First-principles data

Within DFT-r2SCAN, Fe4VTa3P4 (Pm) is found to have a volume of 12 Å³ per atom.

Within MACE-MPA-0 (machine-learned potential), Cd8Rb3KCs4Sb4As4 (P1) is found to have a volume of 35 Å³ per atom.

Within SevenNet-l3i5 (machine-learned potential), selenium(VI) oxide (R-3c) is found to have a volume of 10 Å³ per atom. In experiments on SeO3 (P-421c), the volume is 15.32 Å³/atom (diffraction).

Within r2SCAN+D3(BJ), TiGeTe4 (Cmc21) is found to have a volume of 28 Å³ per atom.

Within r2SCAN+SOC, AlRu2Sc3 (P4/mmm) is found to have a volume of 17 Å³ per atom.

ordered W0.625Mo0.375 (P4/mmm) was studied in PET-OMat-S (machine-learned potential), where its volume equals 16 Å³ per atom.

CsZnBr3 (C2/m) was studied in DFT-HSE06, where its volume equals 39 Å³ per atom.

AgLaSeSO8 (P3m1) was studied in WC, where its volume equals 16 Å³ per atom.